Mn3FeSb4 (space group C2/m) | DFT (r2SCAN) | formation energy -0.1 eV/atom
rhombohedral KCdP7 (space group R3, no. 146) | DFT (r2SCAN) | formation energy -0.2 eV/atom
monoclinic Cs4Li2In2Pb7 (space group C2, no. 5) | DFT (r2SCAN) | formation energy -0.3 eV/atom
monoclinic Rb3BiO4 (space group P2/c, no. 13) | DFT-PBE | formation energy -1.2 eV/atom
cubic SrV2H6 (space group Fd-3m, no. 227) | DFT (r2SCAN) | formation energy -0.4 eV/atom
Li7Zn10Al3 (space group R3) | DFT (r2SCAN) | formation energy -0.1 eV/atom
trigonal BaSi2 (space group P-3m1, no. 164) | DFT (r2SCAN) | formation energy -0.4 eV/atom; vs measured: BaSi2 (Pnma): formation enthalpy -140 kJ/mol (powder, Knudsen effusion vapour pressures)
Hg3Te2I2 (space group I213) | r²SCAN+D4 | formation energy -0.3 eV/atom
triclinic CuVF6 (space group P-1, no. 2) | r²SCAN+U | formation energy -2.6 eV/atom
monoclinic Fe5O8 (space group C2/m, no. 12) | DFT (r2SCAN) | formation energy -1.6 eV/atom
hexagonal BaCoO3 (space group P63/mmc, no. 194) | DFT (r2SCAN) | formation energy -2.0 eV/atom
orthorhombic Rb2Mn3Cl12 (space group Fmmm, no. 69) | DFT-PBE | formation energy -1.2 eV/atom